We ran PBE+D3(BJ) on InS (R3m) and found that its density is 4.658 g/cm³, its mean distance to the nearest neighbour is 2.533 Å, its lattice constant a is 3.879 Å, its lattice constant c is 24.11 Å and its mean distance from the S site to its 3 nearest neighbours is 2.533 Å. When InS (Pnnm) is measured, the density is 5.18 g/cm³. We ran r²SCAN on monoclinic AlIn4NAs4 (Cm) and found that its density is 5.585 g/cm³, its mean distance to the nearest neighbour is 2.408 Å, its lattice constant a is 13.67 Å, its lattice constant b is 4.029 Å, its lattice constant c is 10.08 Å and its β of the conventional cell is 121.0 °. We ran rev-vdW-DF2 on CuO (Cmce) and found that its density is 6.423 g/cm³, its mean distance to the nearest neighbour is 1.979 Å, its lattice constant a is 3.915 Å, its lattice constant b is 5.307 Å, its lattice constant c is 7.919 Å and its shortest distance from Cu to another atom is 1.979 Å. As measured, CuO (tenorite, C2/c) has a density of 6450 kg/m³. We ran GGA-PBEsol on β-tin Si (I41/amd) and found that its density is 3.091 g/cm³, its mean distance to the nearest neighbour is 2.492 Å, its lattice constant a is 4.810 Å, its lattice constant c is 2.608 Å and its mean distance from the Si site to its 6 nearest neighbours is 2.531 Å. In experiments on Si (phase not stated), the density is 2.33 g/cm³ (77 K). We ran GGA-PBEsol on Zr3Si3N8 (Pm) and found that its density is 4.191 g/cm³, its mean distance to the nearest neighbour is 1.825 Å, its lattice constant a is 7.906 Å, its lattice constant b is 3.154 Å, its lattice constant c is 8.329 Å and its β of the conventional cell is 116.3 °. We ran GGA-PBEsol on hexagonal FeMgGe (P-62m) and found that its density is 5.592 g/cm³, its mean distance to the nearest neighbour is 2.539 Å, its lattice constant a is 6.256 Å, its lattice constant c is 4.015 Å and its mean distance from the Mg site to its 15 nearest neighbours is 2.981 Å. We ran GGA-PBE on WS3 (P4/nmm) and found that its density is 3.564 g/cm³, its mean distance to the nearest neighbour is 2.225 Å, its lattice constant a is 6.350 Å and its shortest distance from W to another atom is 2.126 Å. We ran GGA-PBEsol on willemite-II Si3N4 and found that its density is 3.462 g/cm³, its mean distance to the nearest neighbour is 1.748 Å, its lattice constant a is 6.457 Å and its mean distance from the Si site to its 8 nearest neighbours is 2.384 Å. In experiments on Si3N4 (hexagonal), the density is 3180 kg/m³, or 3.18 g/cm³. We ran GGA-PBE on trigonal ZnHg2Mg3S6 (P3m1) and found that its density is 4.249 g/cm³, its mean distance to the nearest neighbour is 2.464 Å, its lattice constant a is 4.074 Å, its lattice constant c is 19.90 Å and its mean distance from the S site to its 4 nearest neighbours is 2.495 Å. When GeO2 (P43212) is calculated with GGA-PBEsol, the density is 3.898 g/cm³, the mean distance to the nearest neighbour is 1.753 Å, the lattice constant a is 4.981 Å, the lattice constant c is 7.185 Å and the mean distance from the Ge site to its 4 nearest neighbours is 1.754 Å. When it is measured, a = 4.99, c = 7.06 Å (α-cristobalite type). When GeO2 (phase not stated) is measured, the density is 4.28 g/cm³. When alpha-BiLi is calculated with GGA-PBE, the density is 7.477 g/cm³, the mean distance to the nearest neighbour is 3.179 Å, the lattice constant a is 3.387 Å, the lattice constant c is 4.180 Å and the mean distance from the Li site to its 12 nearest neighbours is 3.248 Å. In the lab, it shows a density of 7.43 g/cm³ (tetragonal, X-ray) and a = 3.361, c = 4.24 Å (α, L1_0). We ran GGA-PBEsol on Cu2As2O7 (C2/m) (remark: not the ground state) and found that its density is 4.727 g/cm³, its mean distance to the nearest neighbour is 1.731 Å, its lattice constant a is 7.281 Å, its lattice constant b is 8.229 Å, its lattice constant c is 4.917 Å and its β of the conventional cell is 111.9 °. In experiments on Cu2As2O7 (monoclinic), the density is 4.67 g/cm³. We ran GGA-PBEsol on Sc3Y2N5 (Immm) and found that its density is 5.113 g/cm³, its mean distance to the nearest neighbour is 2.272 Å, its lattice constant a is 3.261 Å, its lattice constant b is 4.655 Å, its lattice constant c is 16.38 Å and its mean distance from the Y site to its 6 nearest neighbours is 2.368 Å. We ran rev-vdW-DF2 on tetragonal CuMgO2 (P4mm) and found that its density is 3.796 g/cm³, its mean distance to the nearest neighbour is 1.962 Å, its lattice constant a is 3.903 Å, its lattice constant c is 10.32 Å and its mean distance from the Cu site to its 4 nearest neighbours is 1.963 Å. We ran PBE+D3(BJ) on trigonal MoNbS2Se2 (P3m1) and found that its density is 5.952 g/cm³, its mean distance to the nearest neighbour is 2.475 Å, its lattice constant a is 3.287 Å, its lattice constant c is 12.26 Å and its mean distance from the Nb site to its 6 nearest neighbours is 2.515 Å. We ran LDA on Cs2PdC2 (P-3m1) and found that its density is 4.902 g/cm³, its mean distance to the nearest neighbour is 2.178 Å, its lattice constant a is 5.458 Å, its lattice constant c is 5.203 Å and its mean distance from the Cs site to its 12 nearest neighbours is 3.557 Å. Measurements on Cs2PdC2 (P-3m1) find a = 5.624, c = 5.298 Å (diffraction). We ran GGA-PBEsol on cubic InTlCs2F6 (Fm-3m) and found that its density is 5.580 g/cm³, its mean distance to the nearest neighbour is 2.388 Å, its lattice constant a is 9.405 Å and its mean distance from the Tl site to its 6 nearest neighbours is 2.619 Å. When rhombohedral MoZrCN (R3m) is calculated with GGA-PBE, the density is 7.778 g/cm³, the mean distance to the nearest neighbour is 2.217 Å, the lattice constant a is 3.187 Å, the lattice constant c is 15.53 Å and the mean distance from the Zr site to its 6 nearest neighbours is 2.277 Å. When Pb2ZrSnO6 (P4/mmm) is calculated with LDA, the density is 8.813 g/cm³, the mean distance to the nearest neighbour is 2.194 Å, the lattice constant a is 4.093 Å, the lattice constant c is 8.102 Å and the mean distance from the Sn site to its 6 nearest neighbours is 2.030 Å. When trigonal InCuSSe (P3m1) is calculated with PBE+D3(BJ), the density is 5.247 g/cm³, the mean distance to the nearest neighbour is 2.393 Å, the lattice constant a is 4.009 Å, the lattice constant c is 6.580 Å and the mean distance from the Cu site to its 3 nearest neighbours is 2.365 Å. We ran GGA-PBE on ZrSi2N4 (Pm) and found that its density is 3.881 g/cm³, its mean distance to the nearest neighbour is 1.801 Å, its lattice constant a is 7.857 Å, its lattice constant b is 3.087 Å, its lattice constant c is 7.864 Å and its β of the conventional cell is 114.1 °. When InGaAl2NAs3 (Amm2) is calculated with GGA-PBEsol, the density is 4.856 g/cm³, the mean distance to the nearest neighbour is 2.246 Å, the lattice constant a is 3.903 Å, the lattice constant b is 7.913 Å, the lattice constant c is 10.57 Å and the mean distance from the N site to its 4 nearest neighbours is 2.098 Å. We ran GGA-PBE on tetragonal AlH2F (P4/mmm) and found that its density is 1.874 g/cm³, its mean distance to the nearest neighbour is 1.735 Å, its lattice constant a is 3.399 Å, its lattice constant c is 3.682 Å and its mean distance from the Al site to its 4 nearest neighbours is 1.699 Å. We ran LDA on tetragonal SnMg2PBr3 (P4/mmm) and found that its density is 4.290 g/cm³, its mean distance to the nearest neighbour is 2.754 Å, its lattice constant a is 5.552 Å, its lattice constant c is 5.501 Å and its mean distance from the Br site to its 4 nearest neighbours is 2.767 Å.